Computed values

Crystal	Symmetry	Functional	Result	experimental value
Zr<sub>3</sub>Mn<sub>3</sub>Ge<sub>2</sub>Si	No. 189	r²SCAN	interband ε2 (3 eV) 13; interband ε2 (5 eV) 10	-
As	Pm-3m	r²SCAN	volume 20 Å³ per atom	As (R-3m): volume = 21.53 Å³/atom (diffraction)